Simulation summary

YAl2 [P63/mmc] was studied in r2SCAN, where its formation energy per atom equals -0.57 eV/atom. Experiment gives YAl2 (Fd-3m) a formation enthalpy of -160 kJ/mol (give or take 0.026, at 298 K, by high-temperature Calvet calorimetry).
Cs2InGaTeS3 [C2/c] was studied in HSE06, where its computed lowest direct bandgap equals 3.17 eV.
Within r2SCAN+rVV10, Na₂Si₇As₆ [#12] is found to have a mean atomic volume of 23.2 A^3/atom.
Within r2SCAN+rVV10, La₂IrSi₃ [#70] is found to have a formation energy per atom of -0.98 eV/atom.
Within r2SCAN, Ta₃₃Ni₇Si₈ [#97] is found to have a mean atomic volume of 16.0 A^3/atom.
A neutral vacant Bi site (VBi) in thallium bismuth disulfide (TlBiS₂) [#166] was studied in r2SCAN+rVV10, where its vacancy-induced Δμ_tot equals 0.00 Bohr magnetons.
K₂Sc₆Se₆S₃ [#193] was studied in r2SCAN, where its formation energy per atom equals -1.98 eV/atom.
lithium aluminum disulfide (LiAlS₂) [#122] was studied in r2SCAN, where its net spin moment equals 0.00 μB/atom.
Within r2SCAN+rVV10, Hf₂Pt₂SnGe(201) [#115] (remark: may be polar) is found to have a specific surface energy of 2.23 J m⁻².
Within r2SCAN, RbZr₅ON₅ [#11] is found to have a shear modulus of 87 GPa and an elastic modulus (E) of 224 GPa.
Within HSE06, LiAgCl₂ [#166] is found to have a computed lowest direct bandgap of 4.50 eV and a computed fundamental gap including spin–orbit effects of 4.06 eV.
Within r2SCAN, Re₂N [#194] is found to have a density ρ of 18.74 g/cm^3, a cohesive energy per atom of 6.68 eV/atom and an electronic density of states at the Fermi level N(E_F) of 0.333 per eV per atom.
Rh2CuGa4 [R3m] was studied in the RPA on formation and cohesion (on r2SCAN's orbitals), where its energy of formation from the elements within the RPA equals -0.47 eV/atom and its E_coh (RPA) equals 4.11 eV/atom.
Within r2SCAN+rVV10, Sr₅Ir₄As₄Cl₂F₄ [#139] is found to have a net spin moment of 0.00 μB/atom.
ThAsI [#62] was studied in r2SCAN+rVV10, where its bulk modulus K equals 54 GPa.
Within r2SCAN, CoPt [#164] is found to have a mean atomic volume of 13.4 A^3/atom. Experimentally, CoPt (P4/mmm) has a volume of 13.34 Å³/atom (diffraction).
Within r2SCAN+rVV10, MnIn₃₁As₃₁Se [#160] is found to have a largest site-resolved magnetic moment of 4.20 Bohr magnetons, a saturation magnetic polarisation J_s of 0.00 T and an energy change from FM to the most stable non-FM ordering of -2 meV per magnetic atom.
Within r2SCAN, La₂MgNiO₆ [#148] is found to have a formation energy per atom of -2.83 eV/atom.
double perovskite Ca₂ScOsO₆ was studied in HSE06, where its computed lowest direct bandgap equals 2.39 eV.
KGaO2 [I-42d] was studied in r2SCAN+rVV10, where its mean atomic volume equals 14.8 A^3/atom. In the lab, KGaO2 (Pbca) shows a volume of 15.07 Å³/atom (diffraction).
Sc₂ZrN₃ [#164] was studied in r2SCAN, where its bulk modulus K equals 229 GPa.
Within LDA, Zn₂₃BeS₂₃ [#1] is found to have a net spin moment of 0.00 μB/atom.
AgAlSiO₄ [#173] was studied in HSE06, where its formation energy per atom equals -2.40 eV/atom.
Within r2SCAN, LiGeTa₂O₆ [#160] is found to have a density ρ of 6.95 g/cm^3, an energy relative to the most stable decomposition products of 272 meV/atom, a cohesive energy per atom of 6.27 eV/atom and an electronic density of states at the Fermi level N(E_F) of 0.25 per eV per atom.